Calculated properties

MnFe2O4 (manganous ferrite) (Fd-3m, no. 227) by GGA-PBEsol -> unit cell dimension a 8.134 Å, crystal density 5.692 g/cm^3, nearest-neighbor distance averaged over all atoms 1.935 Å [experiment: a = 8.56 Å (H1_1 (spinel type), diffraction), density 5 g/cm³ (spinel, X-ray density)]
CuGaO2 (copper(I) gallium oxide) (Cmc21, no. 36) by rev-vdW-DF2 -> unit cell dimension a 3.201 Å, length of lattice vector b 5.859 Å, c 9.995 Å, crystal density 5.855 g/cm^3, nearest-neighbor distance averaged over all atoms 1.888 Å, min. Ga–1NN distance 1.837 Å [experiment: CuGaO2 (R-3m): density 6.034 g/cm³ (X-ray)]
WMoGe2Si2 (Amm2, no. 38) by r²SCAN -> unit cell dimension a 4.616 Å, length of lattice vector b 4.621 Å, c 7.992 Å, crystal density 9.375 g/cm^3, nearest-neighbor distance averaged over all atoms 2.621 Å, min. Ge–1NN distance 2.612 Å
TiWAl2Co2 (Imm2, no. 44) by GGA-PBE -> unit cell dimension a 4.875 Å, length of lattice vector b 4.955 Å, c 6.629 Å, crystal density 8.368 g/cm^3, nearest-neighbor distance averaged over all atoms 2.509 Å
ordered CdSe0.5Te0.5 (R3m, no. 160), under 3 GPa by GGA-PBEsol -> unit cell dimension a 4.366 Å, crystal density 6.085 g/cm^3, nearest-neighbor distance averaged over all atoms 2.633 Å, mean bond length between the Cd site and its 4 nearest neighbours 2.676 Å
AgCu2Al2 (R3m, no. 160) by GGA-PBEsol -> unit cell dimension a 2.783 Å, c 31.46 Å, crystal density 6.821 g/cm^3, nearest-neighbor distance averaged over all atoms 2.594 Å
ZrNb2TaSi8 (C222, no. 21) by r²SCAN -> unit cell dimension a 4.862 Å, length of lattice vector b 8.720 Å, c 8.500 Å, crystal density 6.290 g/cm^3, nearest-neighbor distance averaged over all atoms 2.569 Å, min. Zr–1NN distance 2.635 Å
D03 Cu3Al (Fm-3m) by LDA -> unit cell dimension a 5.711 Å, crystal density 7.758 g/cm^3, nearest-neighbor distance averaged over all atoms 2.473 Å [experiment: a = 5.84 Å (β1, BiF3 type, listed for 300-600 C)]
ordered InAs0.75Sb0.25 (Cm, no. 8) by GGA-PBEsol -> unit cell dimension a 14.53 Å, length of lattice vector b 4.384 Å, c 7.598 Å, crystal density 5.615 g/cm^3, nearest-neighbor distance averaged over all atoms 2.654 Å, ∠(a, c) of the conventional cell 100.1 °
MnReO3F2 (Cmcm, no. 63) by PBE+U -> unit cell dimension a 3.746 Å, length of lattice vector b 10.37 Å, c 9.945 Å
24R-carborundum (R3m, no. 160) by LDA -> unit cell dimension a 3.067 Å, c 60.18 Å, crystal density 3.259 g/cm^3, nearest-neighbor distance averaged over all atoms 1.878 Å, min. Si–1NN distance 1.877 Å, first-shell Si bond distance (max.) 1.886 Å [experiment: a = 3.08, c = 68 Å (27R); SiC (6H, P63mc): density 3.21 g/cm³]
ordered Hf0.6Ti0.4N (R-3m, no. 166), (0001) in-plane biaxial strain of -0.8% by GGA-PBE -> unit cell dimension a 3.123 Å, c 38.33 Å, crystal density 10.79 g/cm^3, nearest-neighbor distance averaged over all atoms 2.196 Å, min. Ti–1NN distance 2.170 Å, first-shell Ti bond distance (max.) 2.186 Å
PtNiSi2 (Pmn21, no. 31), (100) in-plane biaxial strain of +1.6% by GGA-PBE -> unit cell dimension a 3.443 Å, length of lattice vector b 5.491 Å, c 5.938 Å, crystal density 9.170 g/cm^3, nearest-neighbor distance averaged over all atoms 2.374 Å, min. Pt–1NN distance 2.373 Å
Pb5CdTe6 (C2/m, no. 12), -2% strain applied along the [100] axis by GGA-PBEsol -> unit cell dimension a 7.641 Å, length of lattice vector b 13.58 Å, c 7.887 Å, crystal density 8.245 g/cm^3, nearest-neighbor distance averaged over all atoms 3.106 Å, min. Cd–1NN distance 3.053 Å
CdMnO2 (R-3m), -2.4% biaxial strain in the (0001) plane by GGA-PBE -> unit cell dimension a 3.186 Å, c 16.47 Å, crystal density 6.862 g/cm^3, nearest-neighbor distance averaged over all atoms 2.254 Å, min. Mn–1NN distance 2.210 Å, first-shell Mn bond distance (max.) 2.210 Å
AgInSSe (I212121, no. 24) by GGA-PBE -> unit cell dimension a 5.990 Å, length of lattice vector b 6.104 Å, c 11.80 Å, crystal density 5.136 g/cm^3, nearest-neighbor distance averaged over all atoms 2.561 Å
CoB12C2 (R-3m, no. 166) by GGA-PBE -> unit cell dimension a 5.593 Å, c 12.66 Å
ordered Mg0.5Zn0.5O (P3m1, no. 156), (0001) in-plane biaxial strain of +2.4% by GGA-PBE -> unit cell dimension a 3.379 Å, c 5.063 Å, crystal density 4.035 g/cm^3, nearest-neighbor distance averaged over all atoms 2.014 Å, min. Zn–1NN distance 2.021 Å, first-shell Zn bond distance (max.) 2.026 Å
Na2SeO3 (disodium selenite) (P321, no. 150) by GGA-PBEsol -> unit cell dimension a 5.592 Å, c 6.324 Å, crystal density 3.354 g/cm^3, nearest-neighbor distance averaged over all atoms 1.947 Å, min. Na–1NN distance 2.371 Å, first-shell Na bond distance (max.) 2.489 Å [experiment: Na2SeO3 (monoclinic, P21/c): density 3.4 g/cm³]
CdZn4S4Se (R3m), -2.4% uniaxial strain along [11-20] by GGA-PBEsol -> unit cell dimension a 3.891 Å, c 48.24 Å, crystal density 4.659 g/cm^3, nearest-neighbor distance averaged over all atoms 2.344 Å, min. Zn–1NN distance 2.308 Å, first-shell Zn bond distance (max.) 2.434 Å
Ti5Sn3 (P63/mcm, no. 193) by GGA-PBEsol -> unit cell dimension a 7.971 Å, c 5.369 Å, crystal density 6.694 g/cm^3, nearest-neighbor distance averaged over all atoms 2.719 Å [experiment: a = 8.049, c = 5.454 Å (D8_8, Mn5Si3 type)]
Ta3Nb4N7 (I4/mmm), I4/mmm order with 57% unlike pairs by GGA-PBE -> unit cell dimension a 3.110 Å, c 31.31 Å, crystal density 11.11 g/cm^3, nearest-neighbor distance averaged over all atoms 2.192 Å
ZrO2 (P42/nmc), -1.5% biaxial strain in the (001) plane by GGA-PBEsol -> unit cell dimension a 3.533 Å, c 5.212 Å, crystal density 6.290 g/cm^3, nearest-neighbor distance averaged over all atoms 2.062 Å, min. O–1NN distance 2.062 Å, first-shell O bond distance (max.) 2.062 Å [experiment: unstrained ZrO2 (P42/nmc): a = 3.596, c = 5.177 Å (diffraction); unstrained ZrO2 (tetragonal, P42/nmc): density 6.1 g/cm³]
K3NaMnO4 (C2/c) by PBE+U -> unit cell dimension a 9.988 Å, length of lattice vector b 10.20 Å, c 7.081 Å, ∠(a, c) of the conventional cell 92.50 °
ordered GaP0.5Sb0.5 (P-4m2, no. 115), (001) in-plane biaxial strain of -2.4% by GGA-PBE -> unit cell dimension a 4.039 Å, c 5.991 Å, crystal density 4.965 g/cm^3, nearest-neighbor distance averaged over all atoms 2.470 Å, min. Sb–1NN distance 2.612 Å, first-shell Sb bond distance (max.) 2.612 Å
ordered TiSi0.5Ge0.5 (P-6m2, no. 187) by GGA-PBEsol -> unit cell dimension a 3.476 Å, c 6.466 Å, crystal density 4.820 g/cm^3, nearest-neighbor distance averaged over all atoms 2.567 Å, min. Ti–1NN distance 2.556 Å, first-shell Ti bond distance (max.) 2.599 Å
Sc4AlN5 (R-3m), +2.4% uniaxial strain along [0001] by GGA-PBEsol -> unit cell dimension a 3.101 Å, c 38.87 Å, crystal density 4.261 g/cm^3, nearest-neighbor distance averaged over all atoms 2.200 Å, min. N–1NN distance 2.128 Å, first-shell N bond distance (max.) 2.232 Å
Zr2Mo5CrN8 (P2/m, no. 10), under 3 GPa by r²SCAN -> unit cell dimension a 4.970 Å, length of lattice vector b 2.905 Å, c 11.33 Å, crystal density 8.392 g/cm^3, nearest-neighbor distance averaged over all atoms 2.143 Å, min. N–1NN distance 2.064 Å
ZnRuP2 (R3m, no. 160) by GGA-PBEsol -> unit cell dimension a 3.722 Å, c 18.42 Å, crystal density 5.149 g/cm^3, nearest-neighbor distance averaged over all atoms 2.260 Å, min. Zn–1NN distance 2.316 Å, first-shell Zn bond distance (max.) 2.396 Å
SnW2MoS8 (P3m1) by r2SCAN+D3(BJ) -> unit cell dimension a 3.270 Å, c 24.58 Å, crystal density 6.120 g/cm^3, nearest-neighbor distance averaged over all atoms 2.447 Å, min. W–1NN distance 2.429 Å, first-shell W bond distance (max.) 2.429 Å
CuAu-ordered Ga0.5Al0.5N (P-4m2, no. 115), (001) in-plane biaxial strain of -1% by GGA-PBE -> unit cell dimension a 3.136 Å, c 4.509 Å, crystal density 4.670 g/cm^3, nearest-neighbor distance averaged over all atoms 1.916 Å, min. N–1NN distance 1.901 Å, first-shell N bond distance (max.) 1.962 Å
CrWN2 (P-3m1, no. 164) by GGA-PBEsol (remark: doubtful) -> unit cell dimension a 2.772 Å, c 5.389 Å, crystal density 12.22 g/cm^3, nearest-neighbor distance averaged over all atoms 2.063 Å, min. W–1NN distance 2.154 Å, first-shell W bond distance (max.) 2.154 Å